First-principles data

Within r2SCAN, C₃Cs₃N₃Pd in P-62m is found to have a volume per atom of 27.8 Å^3/atom.

Within r2SCAN+U, F₁₅Ni₃Zn₂ in P1 is found to have a volume per atom of 11.1 Å^3/atom.

As measured, P3Rb2 (Fmmm) has a volume of 31.77 Å³/atom (diffraction). Within PBE, P₃Rb₂ in Fmmm is found to have a volume per atom of 33.1 Å^3/atom.

Bi₂OSr₄ in I4/mmm (non-spin-polarized) was studied in r2SCAN, where its volume per atom equals 31.6 Å^3/atom.

B₆MoTiV in P-6m2 was studied in r2SCAN, where its volume per atom equals 8.3 Å^3/atom.

ReScV in Imma was studied in r2SCAN, where its volume per atom equals 16.9 Å^3/atom.

AlCuP₂Rb₂ in P4₂/m was studied in HSE06, where its volume per atom equals 27.4 Å^3/atom.

Within r2SCAN+rVV10, Hg₃SbTe₅Tl in R-3m is found to have a volume per atom of 34.5 Å^3/atom.

H₆HgSi₂ in Pnnm was studied in r2SCAN+D4, where its volume per atom equals 14.2 Å^3/atom.

Fe₂MnNa₃O₆ in P-1 was studied in r2SCAN+U, where its volume per atom equals 10.6 Å^3/atom.

Within r2SCAN+U, B₂Fe₅O₁₀ in P1 is found to have a volume per atom of 12.4 Å^3/atom.

Sr5Mn3O12 in R-3 was studied in r2SCAN+U, where its volume per atom equals 13.8 Å^3/atom.

Within r2SCAN, Ge₂MoNaO₆ in P-1 is found to have a volume per atom of 11.8 Å^3/atom.

Within r2SCAN, Ag2Fe4S7 in C2 is found to have a volume per atom of 21.1 Å^3/atom.

FeMgNiO₄ in Imma was studied in r2SCAN+U, where its volume per atom equals 10.5 Å^3/atom.

Ga₄ScV₂ in I4/mmm was studied in r2SCAN, where its volume per atom equals 15.3 Å^3/atom.